Relaxed structures from a DFT study of interstitial Ar in Ga2O3 (R-3c)

They can include metastable forms and reference structures, such as a clean host or a free molecule. Learned potentials proposed many of the starting structures, and made any amorphous part.

A periodic cell (ArGa32O48, charge +3, net moment 1 μB), relaxed in HSE06 with forces of up to 0.18 eV/Å left:
81
Lattice="-4.9855 -8.6352 0 -9.971 0 0 -4.9855 -2.8784 -8.9624" pbc="T T T"
Ga -12.659 -4.778 -8.941
Ga -14.854 -8.681 -8.738
Ga -10.046 -8.561 -8.713
Ga -7.491 -4.325 -8.675
O -9.285 -10.23 -8.173
O -11.729 -8.779 -7.858
O -14.209 -7.091 -7.872
O -11.506 -5.852 -7.907
O -14.201 -4.512 -7.886
O -13.974 -10.105 -7.829
O -17.308 -9.546 -7.756
O -16.546 -8.395 -7.819
O -9.223 -7.077 -7.827
O -6.506 -5.724 -7.836
O -9.195 -4.468 -7.801
Ar -11.661 -3.15 -7.756
O -6.741 -2.768 -7.834
Ga -12.483 -7.23 -7.023
Ga -5.009 -2.979 -7.016
Ga -7.533 -7.019 -6.919
Ga -9.552 -2.919 -6.795
Ga -12.323 -10.011 -6.419
Ga -14.927 -5.797 -6.432
Ga -9.999 -5.776 -6.41
Ga -17.416 -10.004 -5.824
O -15.62 -10.222 -5.587
O -10.627 -10.201 -5.612
O -13.192 -8.509 -5.609
O -10.951 -7.205 -5.607
O -13.191 -5.894 -5.631
O -8.254 -5.857 -5.571
O -10.654 -4.186 -5.556
O -5.691 -4.206 -5.618
O -13.399 -2.898 -5.64
O -8.258 -8.419 -5.538
O -15.923 -7.169 -5.54
O -8.276 -2.811 -5.492
Ga -14.905 -8.605 -4.772
Ga -12.437 -4.364 -4.768
Ga -7.412 -4.341 -4.76
Ga -9.999 -8.609 -4.732
Ga -12.46 -7.195 -4.225
Ga -4.977 -2.893 -4.169
Ga -7.48 -7.201 -4.11
Ga -9.965 -2.915 -4.059
O -6.52 -8.69 -3.392
O -11.484 -8.634 -3.365
O -14.169 -7.348 -3.351
O -11.72 -5.654 -3.369
O -6.714 -5.639 -3.363
O -8.973 -4.372 -3.391
O -3.995 -4.332 -3.394
O -11.732 -3.001 -3.383
O -6.691 -3.047 -3.361
O -9.221 -1.32 -3.378
O -4.221 -1.326 -3.375
O -9.231 -7.346 -3.319
Ga -7.467 -1.47 -2.679
Ga -9.986 -5.771 -2.582
Ga -4.981 -5.777 -2.59
Ga -2.524 -1.452 -2.493
Ga -15.007 -8.7 -1.973
Ga -7.489 -4.416 -1.979
Ga -12.487 -4.307 -1.983
Ga -9.993 -8.677 -1.929
O -8.417 -2.916 -1.278
O -13.244 -8.904 -1.178
O -5.778 -7.116 -1.191
O -13.497 -5.721 -1.17
O -10.761 -4.517 -1.191
O -6.022 -1.529 -1.16
O -8.274 -8.807 -1.104
O -10.792 -7.144 -1.056
O -8.471 -5.841 -1.138
O -5.763 -4.473 -1.137
O -3.266 -2.777 -1.115
O -10.992 -1.477 -1.132
Ga -12.617 -7.241 -0.706
Ga -7.463 -7.26 -0.304
Ga -10.129 -2.974 -0.315
Ga -4.983 -2.906 -0.316

A periodic cell (ArGa32O48, charge +3, net moment 1 μB), relaxed in HSE06 with forces of up to 0.12 eV/Å left:
81
Lattice="-4.9855 -8.6352 0 -9.971 0 0 -4.9855 -2.8784 -8.9624" pbc="T T T"
Ga -14.938 -8.61 -8.671
Ga -12.46 -4.317 -8.71
Ga -9.963 -8.652 -8.579
Ga -7.446 -4.294 -8.542
O -13.959 -10.027 -7.852
O -11.703 -8.752 -7.861
O -16.679 -8.74 -7.874
O -9.115 -7.069 -7.921
O -14.178 -7.047 -7.867
O -6.491 -5.788 -7.868
O -14.163 -4.443 -7.853
O -9.199 -4.449 -7.865
O -6.691 -2.705 -7.877
O -8.955 -10.092 -7.79
O -11.465 -5.721 -7.848
O -11.705 -2.749 -7.848
Ga -9.946 -2.853 -7.172
Ga -12.433 -7.182 -7.056
Ga -4.977 -2.895 -7.086
Ga -7.433 -7.228 -6.949
Ga -12.376 -10.024 -6.468
Ga -14.937 -5.782 -6.459
Ga -9.876 -5.764 -6.468
Ga -17.4 -10.096 -6.391
O -8.219 -2.941 -5.762
O -10.878 -7.201 -5.718
O -5.673 -4.18 -5.685
O -10.567 -4.13 -5.675
O -15.604 -10.202 -5.631
O -10.641 -10.163 -5.643
O -13.169 -8.5 -5.612
O -8.174 -8.528 -5.587
O -15.897 -7.195 -5.593
O -13.219 -5.935 -5.647
O -8.175 -5.91 -5.621
O -13.317 -2.925 -5.502
Ga -12.291 -4.455 -5.128
Ga -14.912 -8.608 -4.798
Ga -9.932 -8.573 -4.803
Ga -7.325 -4.405 -4.801
Ga -9.481 -2.808 -4.475
Ga -5.006 -2.756 -4.3
Ga -12.47 -7.247 -4.204
Ga -7.467 -7.212 -4.18
O -11.537 -5.692 -3.655
O -11.457 -8.633 -3.39
O -9.202 -7.325 -3.371
O -6.745 -5.654 -3.36
O -4.419 -4.434 -3.394
O -8.935 -4.287 -3.417
O -6.688 -3 -3.407
O -9.116 -1.281 -3.429
O -4.211 -1.305 -3.356
O -6.495 -8.62 -3.314
O -14.192 -7.329 -3.344
O -13.091 -4.321 -3.168
Ar -11.336 -2.814 -3.207
Ga -9.947 -5.719 -2.59
Ga -7.432 -1.438 -2.553
Ga -5.129 -5.916 -2.41
Ga -2.673 -1.081 -2.327
Ga -10.09 -8.537 -1.953
Ga -7.477 -4.286 -1.959
Ga -14.927 -8.665 -1.933
O -10.789 -6.985 -1.15
O -8.488 -5.713 -1.157
O -8.239 -2.728 -1.156
O -13.213 -8.77 -1.125
O -5.765 -7.118 -1.079
O -13.515 -5.845 -1.057
O -5.768 -4.454 -1.084
O -10.73 -4.4 -1.123
Ga -12.545 -4.333 -1.146
O -3.284 -2.654 -1.099
O -10.986 -1.381 -1.064
O -5.979 -1.406 -1.14
O -8.382 -8.647 -1.03
Ga -12.464 -7.248 -0.252
Ga -7.507 -7.127 -0.294
Ga -9.93 -2.828 -0.277
Ga -5.052 -2.847 -0.306

A periodic cell (ArGa32O48, charge +3, net moment 1 μB), relaxed in DD-RSH-CAM with forces of up to 0.11 eV/Å left:
81
Lattice="-4.9855 -8.6352 0 -9.971 0 0 -4.9855 -2.8784 -8.9624" pbc="T T T"
Ga -12.645 -4.788 -8.955
Ga -14.817 -8.681 -8.812
Ga -10.004 -8.631 -8.683
Ga -7.497 -4.326 -8.675
O -9.095 -10.189 -8.133
O -11.716 -8.793 -7.869
O -14.206 -7.105 -7.894
O -11.506 -5.858 -7.904
O -14.2 -4.514 -7.903
O -6.729 -2.76 -7.866
O -13.983 -10.095 -7.839
O -16.534 -8.329 -7.824
O -9.214 -7.078 -7.818
O -6.51 -5.726 -7.842
O -9.197 -4.464 -7.798
Ar -11.727 -3.14 -7.704
O -17.033 -9.477 -7.595
Ga -4.959 -2.9 -7.108
Ga -12.487 -7.241 -7.029
Ga -7.547 -6.964 -6.867
Ga -9.563 -2.913 -6.814
Ga -12.318 -10.022 -6.442
Ga -14.927 -5.761 -6.446
Ga -10.018 -5.769 -6.423
O -15.627 -10.216 -5.557
O -10.622 -10.187 -5.641
Ga -17.437 -9.995 -5.621
O -13.184 -8.511 -5.623
O -15.931 -7.159 -5.558
O -10.96 -7.198 -5.603
O -13.198 -5.895 -5.642
O -8.276 -5.833 -5.553
O -10.662 -4.179 -5.559
O -5.693 -4.178 -5.645
O -13.398 -2.9 -5.601
O -8.27 -8.393 -5.513
O -8.281 -2.81 -5.525
Ga -14.894 -8.59 -4.78
Ga -12.448 -4.378 -4.753
Ga -7.405 -4.319 -4.769
Ga -10.02 -8.607 -4.721
Ga -12.467 -7.198 -4.237
Ga -4.978 -2.907 -4.215
Ga -7.497 -7.194 -4.089
Ga -9.977 -2.912 -4.078
O -6.55 -8.712 -3.412
O -11.489 -8.639 -3.367
O -14.179 -7.357 -3.376
O -11.724 -5.654 -3.384
O -6.72 -5.631 -3.377
O -8.976 -4.354 -3.395
O -4.007 -4.346 -3.392
O -11.74 -3.003 -3.379
O -6.694 -3.041 -3.379
O -9.227 -1.327 -3.39
O -4.221 -1.333 -3.398
O -9.256 -7.341 -3.302
Ga -7.476 -1.472 -2.681
Ga -4.992 -5.791 -2.566
Ga -9.993 -5.745 -2.617
Ga -2.557 -1.47 -2.463
Ga -15.027 -8.724 -2.003
Ga -7.476 -4.417 -1.997
Ga -12.499 -4.325 -1.992
Ga -10.027 -8.661 -1.91
O -8.405 -2.94 -1.27
O -13.265 -8.948 -1.21
O -5.782 -7.131 -1.238
O -8.462 -5.862 -1.174
O -13.487 -5.736 -1.178
O -10.756 -4.525 -1.199
O -8.291 -8.813 -1.108
O -5.762 -4.505 -1.125
O -3.273 -2.792 -1.114
O -11.009 -1.491 -1.137
O -6.025 -1.542 -1.146
O -10.86 -7.163 -1.004
Ga -12.712 -7.294 -0.637
Ga -7.44 -7.27 -0.32
Ga -10.119 -2.976 -0.315
Ga -4.987 -2.946 -0.313

A periodic cell (ArGa32O48, charge +1, net moment 1 μB), relaxed in DD-RSH-CAM:
81
Lattice="-4.9855 -8.6352 0 -9.971 0 0 -4.9855 -2.8784 -8.9624" pbc="T T T"
Ga -14.935 -8.702 -8.712
Ga -12.437 -4.326 -8.678
Ga -9.919 -8.63 -8.595
Ga -7.432 -4.329 -8.627
O -14.017 -7.165 -8.024
O -16.665 -8.805 -7.872
O -6.42 -5.867 -7.948
O -11.414 -5.735 -7.868
O -6.714 -2.679 -7.93
O -13.967 -10.08 -7.836
O -8.956 -10.086 -7.787
O -11.648 -8.777 -7.814
O -9.161 -7.056 -7.8
O -14.19 -4.482 -7.848
O -9.154 -4.431 -7.788
O -11.712 -2.774 -7.812
Ga -4.977 -2.861 -7.052
Ga -7.433 -7.254 -7.012
Ga -12.313 -7.207 -7.029
Ga -9.971 -2.857 -7.009
Ga -14.795 -6.061 -6.813
Ga -17.468 -10.091 -6.4
Ga -12.445 -10.042 -6.422
Ga -9.907 -5.741 -6.418
O -6.416 -3.921 -6.194
O -15.864 -7.308 -5.77
O -13.089 -5.945 -5.717
O -15.769 -10.204 -5.579
O -10.691 -10.19 -5.567
O -13.204 -8.501 -5.59
O -8.213 -8.505 -5.582
O -10.885 -7.187 -5.619
O -10.699 -4.187 -5.593
O -8.565 -2.745 -5.58
O -8.188 -5.882 -5.521
O -13.528 -2.957 -5.534
Ga -14.954 -8.642 -4.79
Ga -9.957 -8.593 -4.78
Ar -5.251 -5.1 -4.849
Ga -12.398 -4.35 -4.774
Ga -7.715 -4.192 -4.761
Ga -12.461 -7.213 -4.207
Ga -10.036 -2.799 -4.174
Ga -7.508 -7.18 -4.119
Ga -4.888 -2.71 -4.02
O -11.474 -8.641 -3.369
O -6.466 -8.595 -3.367
O -9.246 -7.297 -3.361
O -11.732 -5.621 -3.395
O -9.027 -4.26 -3.353
O -6.677 -3.04 -3.43
O -9.202 -1.271 -3.351
O -14.185 -7.27 -3.346
O -11.714 -2.963 -3.345
O -4.161 -1.204 -3.314
O -6.782 -5.717 -3.129
O -3.969 -4.204 -3.131
Ga -9.997 -5.742 -2.562
Ga -7.452 -1.442 -2.549
Ga -2.44 -1.382 -2.481
Ga -4.965 -5.764 -2.347
Ga -14.903 -8.596 -1.964
Ga -9.95 -8.607 -1.93
Ga -7.455 -4.369 -1.902
Ga -12.472 -4.279 -1.899
O -10.716 -4.461 -1.184
O -8.197 -2.75 -1.175
O -13.191 -8.772 -1.1
O -8.213 -8.743 -1.126
O -10.735 -7.072 -1.131
O -8.476 -5.786 -1.123
O -3.207 -2.699 -1.05
O -10.911 -1.403 -1.143
O -5.933 -1.44 -1.143
O -5.679 -7.08 -1.049
O -13.413 -5.75 -1.048
O -5.731 -4.439 -1.039
Ga -9.956 -2.88 -0.483
Ga -12.437 -7.209 -0.271
Ga -7.46 -7.191 -0.313
Ga -4.951 -2.854 -0.269

A periodic cell (ArGa32O48, charge +3, atomic moments summing to 0.9 μB), relaxed in r2SCAN with forces of up to 0.14 eV/Å left:
81
Lattice="-4.9855 -8.6352 0 -9.971 0 0 -4.9855 -2.8784 -8.9624" pbc="T T T"
Ga -14.94 -8.61 -8.675
Ga -12.46 -4.315 -8.703
Ga -9.965 -8.651 -8.583
Ga -7.448 -4.284 -8.545
O -13.951 -10.02 -7.851
O -16.679 -8.736 -7.876
O -11.703 -8.744 -7.863
O -9.121 -7.061 -7.92
O -14.184 -7.044 -7.864
O -6.489 -5.784 -7.87
O -9.201 -4.448 -7.869
O -6.685 -2.695 -7.878
O -8.949 -10.085 -7.792
O -11.463 -5.722 -7.846
O -14.161 -4.437 -7.847
O -11.704 -2.746 -7.843
Ga -9.94 -2.849 -7.165
Ga -12.439 -7.182 -7.056
Ga -4.972 -2.887 -7.075
Ga -7.435 -7.221 -6.957
Ga -12.375 -10.025 -6.471
Ga -14.941 -5.779 -6.455
Ga -9.884 -5.76 -6.476
Ga -17.402 -10.093 -6.392
O -8.218 -2.949 -5.777
O -10.887 -7.201 -5.708
O -5.678 -4.179 -5.684
O -10.568 -4.126 -5.67
O -15.603 -10.204 -5.636
O -10.639 -10.165 -5.648
O -13.175 -8.505 -5.615
O -8.175 -8.529 -5.584
O -15.905 -7.192 -5.588
O -13.222 -5.939 -5.639
O -8.181 -5.913 -5.623
O -13.325 -2.92 -5.498
Ga -12.296 -4.452 -5.105
Ga -14.913 -8.607 -4.797
Ga -9.931 -8.58 -4.796
Ga -7.333 -4.404 -4.799
Ga -9.485 -2.806 -4.48
Ga -5.001 -2.763 -4.294
Ga -12.47 -7.247 -4.214
Ga -7.461 -7.213 -4.182
O -11.5 -5.698 -3.673
O -11.453 -8.632 -3.393
O -9.194 -7.327 -3.364
O -6.749 -5.652 -3.354
O -4.44 -4.426 -3.397
O -8.931 -4.285 -3.42
O -6.691 -2.995 -3.402
O -9.121 -1.275 -3.425
O -4.213 -1.304 -3.354
O -6.485 -8.629 -3.321
O -14.187 -7.321 -3.348
O -13.073 -4.329 -3.17
Ar -11.324 -2.823 -3.201
Ga -9.932 -5.722 -2.58
Ga -7.437 -1.434 -2.545
Ga -5.125 -5.91 -2.411
Ga -2.668 -1.096 -2.325
Ga -10.085 -8.544 -1.951
Ga -7.477 -4.284 -1.96
Ga -14.931 -8.665 -1.941
O -8.489 -5.712 -1.152
Ga -12.547 -4.339 -1.179
O -8.245 -2.73 -1.154
O -13.213 -8.774 -1.129
O -5.766 -7.127 -1.08
O -10.791 -6.987 -1.149
O -13.522 -5.855 -1.065
O -5.765 -4.461 -1.082
O -10.723 -4.404 -1.135
O -3.286 -2.654 -1.111
O -10.995 -1.383 -1.061
O -5.983 -1.407 -1.134
O -8.385 -8.655 -1.018
Ga -7.504 -7.131 -0.292
Ga -5.049 -2.851 -0.306
Ga -9.936 -2.83 -0.27
Ga -12.465 -7.25 -0.249
